Calculated properties

compound  symmetry  case  method  remark  result  expt.
PbSiGe3C5  R3m  -  PET-OMat-S (machine-learned potential)  -  ΔEf 0.58 eV atom⁻¹  -
HfWN₂(101̄0) surface  P3̄m1  5.0 Å thick film  DFT (PBEsol)  -  E_surf 0.93 J/m²  -
TlGaSeTe  R3m  isolated sheet, 3-layer stack  PBE+D3  -  density of states N(E) averaged over approximately EF ± 0.2 eV 0.100 states/eV per atom  -
YAg2  I4/mmm  (100) surface, 5.4 Å film  DFT-LDA  -  average nearest-neighbour interatomic distance 2.907 Å; separation of the film's two opposite outermost atomic planes 3.584 Å; shortest interatomic distance 2.892 Å  -
β-gallium(II) sulfide  P6₃/mmc  isolated sheet, 1 layer thick  PET-MAD-S 1.6+D3(BJ) (machine-learned potential)  -  energy of cleavage 0.31 J/m²  -
In₂Ga₃P₂As₃  Cm  -  PBE+D3(BJ)  -  cell volume per atom 24.1 Å3/atom  -
strontium chloride (SrCl₂)  Pnnm  (010) facet, 13.3 Å thick film  DFT (PBEsol)  -  theoretical energy gap 5.03 eV  bulk SrCl2 (Fm-3m): band gap = 7.5 eV (Cl K and L2)
LaBiAl₂O₆  I4̄2m  neutral La monovacancy, 40-atom supercell  DFT (PBEsol)  -  average outward displacement of the defect's nearest neighbors 0.099 Å; maximum host-atom displacement 0.172 Å  -
tantalum(IV) sulfide (TaS₂)  R3̄m  Cl on the S site (site 2 of 2), 1/16 substitution  PET-OMat-S (machine-learned potential)  doubtful: it includes the strain energy of another functional's geometry  substitutional energy -0.43 eV  -
molybdenum nickel boride (Mo₂NiB₂)  Immm  -  DFT-LDA  -  density of states N(E) averaged over approximately EF ± 0.2 eV 0.365 states/eV per atom  -
Pb2SSe  -  sheet  DFT (PBEsol)  -  lattice parameter a 4.249 Å; b-axis length 4.258 Å; average nearest-neighbour interatomic distance 2.726 Å; geometric thickness (center to center of the outermost atoms) 2.778 Å; mean separation ⟨d⟩ between lead and its 3 closest neighbors 2.882 Å  -
YTaBr₄Cl₄  P2  -  SevenNet-l3i5+D3(BJ) (machine-learned potential)  -  ΔEf -1.63 eV atom⁻¹  -
Pb2MgMoO6  I4/m  -  CHGNet 0.3.0 (machine-learned potential)  -  cell volume per atom 13.1 Å3/atom  -
bismuth(III) telluride (Bi₂Te₃)  R3̄m  isolated sheet, 3-layer stack  PBE+D3(BJ)  -  energy of cleavage 0.46 J/m²  -
ZrNbCN(112̄0) surface  R3m  8.0 Å thick film  DFT (PBEsol)  -  average nearest-neighbour interatomic distance 2.120 Å; separation of the film's two opposite outermost atomic planes 6.363 Å; shortest interatomic distance 2.044 Å  -
In₂AlAs₃  I4̄m2  Se on the As site (next to 2 Al and 2 In), 1/15 substitution  r2SCAN+rVV10  doubtful: it includes the strain energy of another functional's geometry  substitutional energy 0.46 eV  -
ordered MgS₀.₈Te₀.₂(100) surface  I4̄m2  8.3 Å thick film  DFT-LDA  -  electron affinity 3.36 eV  -
TaMoS₄  C2/m  -  PBE+D3(BJ)  -  ΔEf -1.09 eV atom⁻¹  -
antifluorite lithium selenide(110) surface  -  4.3 Å thick film  r2SCAN meta-GGA  -  electron affinity 1.70 eV  -
InAl₂As₃  P3m1  Mg on the Al site (site 1 of 2), -1% (0001) biaxial strain ({111} of the parent cubic lattice), 1 out of 8 replaced  PET-OMat-S+D3(BJ) (machine-learned potential)  -  substitutional energy 0.40 eV  -
ordered Sn₀.₁₂₅Si₀.₈₇₅  Cmm2  neutral Si monovacancy (site 2 of 5), 24-atom cell, Sn-rich growth conditions  MS2  doubtful: it includes the strain energy of another functional's geometry  formation energy 2.66 eV  -
tantalum(V) oxide (Ta₂O₅)  Pmmn  (010) facet, 19.7 Å thick film  DFT (PBE)  -  electron affinity 4.53 eV  Ta2O5 (phase not stated): electron affinity = 3.3 eV
Li4SiGeO6  Cm  -  HSE06@PBE  -  theoretical energy gap 6.09 eV  -
fcc cobalt(001) surface  -  8.8 Å thick film  vdW-DF-cx  doubtful: it includes the strain energy of another functional's geometry  E_surf 3.32 J/m²  Co (Fm-3m): mean surface energy = 2.282 J/m² (high temperature, near melting point)